Computed values

Formula  Symmetry  Case  Method  Remark  Result  expt.
OsReZr₂(311) surface  Fm3̄m  -  r2SCAN  -  E_vac − EF 3.50 eV  -
PaSiSe  I4/mmm  -  r2SCAN  the magnetic order is undecided  largest local moment 0.13 μ_B; Js 0.03 T; absolute DOS spin polarization at EF 19 %; energy by which FM order is favored over the best competing order 1 meV per magnetic atom  -
ThNCl(001) surface  P4/nmm  -  r2SCAN+rVV10  -  ionisation energy I at the semilocal level 6.04 eV; χ (semilocal DFT) 3.30 eV  -
Co₂CsP₂  I4/mmm  -  r2SCAN+rVV10  -  total magnetic moment per atom 0.00 μ_B/atom  -
Ca3Pb2Bi2O12  R-3  (0001) surface  band alignment in G0W0 (on r2SCAN's bands)  -  E_vac − E_VBM at the G0W0 level 8.70 eV; E_vac − E_CBM (G0W0, most stable face) 5.77 eV  -
half-Heusler ZrPdPb  F-43m  -  PBEsol, harmonic  -  PBEsol frequency of the lowest zone-center optical mode (imaginary given as negative) 149 1/cm; PBEsol maximum zone-center phonon frequency without the nonanalytic term 188 1/cm; PBEsol-calculated frequency of the lowest-lying cell-doubling phonon (negative for an unstable mode) 72 1/cm; most negative phonon frequency (PBEsol, 0 if no imaginary modes) 0 1/cm; maximum phonon frequency (PBEsol) 204 1/cm; centroid of the PBEsol phonon density of states 138 1/cm  -
SnNOF5  Cc  -  r2SCAN+rVV10  -  density ρ 3.47 g/cm^3; ΔE vs. competing phases -44 meV atom⁻¹; E_coh per atom 3.85 eV atom⁻¹  -
BaNaBO₃  C2/m  -  PBE  -  total magnetic moment per atom 0.00 μ_B/atom  -
γ-SnF₂  P4₁2₁2  -  HSE06  -  calculated direct gap Eg^dir 4.86 eV  -
Ruddlesden–Popper Cd₂Cs₃Cl₇  -  -  HSE06+D3  -  total magnetic moment per atom 0.00 μ_B/atom  -
fergusonite NbLaO₄  C2/c  -  HSE06  -  calculated direct gap Eg^dir 5.41 eV  band gap = 4.35 eV (monoclinic fergusonite, powder, UV-vis diffuse reflectance)
InCuLa  P6̄2m  -  r2SCAN  -  formation enthalpy -0.46 eV atom⁻¹  -